We ran hybrid DFT (HSE06) on V2Se3 (space group P-31c) and found that its net magnetization is 0.8 μB/atom.
When TiO2 (space group P63/mmc) is calculated with LDA+U (remark: doubtful), the harmonic mean of the directional hole effective masses is 1.456 m0. As measured, TiO2 (anatase, I41/amd) has a hole mass of 0.8 m_e.
When HfTaFe₄ (space group P3̄m1) is calculated with DFT (r2SCAN), the density is 11.51 g cm⁻³, the mean NN distance is 2.575 Å, the length of lattice vector a is 4.915 Å, the lattice constant c is 8.036 Å and the mean Ta-site bond distance (CN = 16) is 2.898 Å.
We ran DFT (r2SCAN) on NaHSe (space group Cc) (remark: doubtful: it relaxed to a cell whose proportions differ from the given one's by over 8%) and found that its harmonic mean of the directional hole effective masses is 1.432 m0 and its optical transition energy (median) is 7.534 eV.
When Sc3Ti5N8 (space group R-3m) is calculated with DFT (PBEsol), the density of states within about 0.4 eV of the Fermi energy is 0.347 states/eV per atom.
When Ag₈Al (space group I4/mmm) is calculated with WC (remark: doubtful), the density of states within about 0.2 eV of the Fermi energy is 0.311 states/eV per atom.
When CF₂OS (space group P2₁/c) is calculated with r2SCAN+D3(BJ), the total (electronic + ionic) dielectric constant is 3.
When SbInPAs (space group R3m) (pressure: 2 GPa) is calculated with OFR2, the density of states within about 0.2 eV of the Fermi energy is 0.186 states/eV per atom and the mean Fermi speed is 4.929 10⁵ m/s.
We ran DFT (r2SCAN) on Zr₂Fe₂In (space group P4/mbm) and found that its density of states within about 0.2 eV of the Fermi energy is 0.652 states/eV per atom, its spin polarization around the Fermi energy is -0.97 % and its largest on-site spin moment is 2.323 Bohr magnetons.
We ran HSE06+BSE on C₂HgN₂S₂ (space group C2/m) and found that its binding energy E_bind of the lowest momentum-direct exciton is 1.166 eV.
We ran HSE12s on ordered In₀.₅Sc₀.₅N (space group P3̄m1) (P3̄m1 configuration, 50% heteroatomic pairs) and found that its calculated band gap E_g is 2.2 eV.
We ran DFT (PBEsol) on Ag2CdSiS2Se2 (space group C2) (-1.6% biaxial strain in the (001) plane) and found that its calculated band gap E_g is 0.7 eV.
When MgP₂O₆ (space group P3̄1m) is calculated with RPA@r2SCAN, the E_form is -2.4 eV atom⁻¹.
When In₃GaPSb₃ (space group Pm) (at the lattice parameters of In₃GaAsSb₃) is calculated with DFT (PBEsol), the calculated band gap E_g is 0.0 eV.
When Sc5Co4In (space group P4/mmm) is calculated with hybrid DFT (HSE06) (remark: doubtful), the density of states within about 0.2 eV of the Fermi energy is 0.279 states/eV per atom and the spin polarization around the Fermi energy is 10.03 %.
We ran MACE-MPA-0 (machine-learned potential) on In2PAs (space group P3m1) (remark: without LO-TO splitting) and found that its maximum zone-center phonon frequency (no LO-TO splitting) is 323 cm-1.
We ran DFT (PBEsol) on breathing pyrochlore CuInCr₄Se₈ (collinear uudd ordering) and found that its net magnetization is 0.0 μB/atom.
When ordered Hg₀.₇₅Zn₀.₂₅Te (space group Pc) is calculated with DFT (r2SCAN), the E_form is -0.3 eV atom⁻¹.
We ran MACE-MPA-0 (machine-learned potential) on TaNiAgAl (space group F4̄3m) and found that its E_form is 0.0 eV atom⁻¹.
When UAsTe (space group P4/nmm) is calculated with DFT-LDA, the net magnetization is 0.7 μB/atom. In the lab, UAsTe (I4/mmm) shows a saturation moment per atom of 0.43 μB (magnetization).
When BiSb3As4S4 (space group Cm) is calculated with PET-MAD-S 1.6+D3(BJ) (machine-learned potential), the volume is 25 A^3/atom.
We ran DD-PBE0 on GaAl2P3 (space group Cc) (-2% uniaxial strain along [100]) and found that its calculated band gap E_g is 2.0 eV.
We ran hybrid DFT (HSE06) on CaMg2Ag4 (space group I4/mmm) (remark: doubtful: it includes the strain energy of another functional's geometry) and found that its E_form is -0.2 eV atom⁻¹.
We ran AM05 on InSn₃ (space group I4̄2d) and found that its volume is 27 A^3/atom.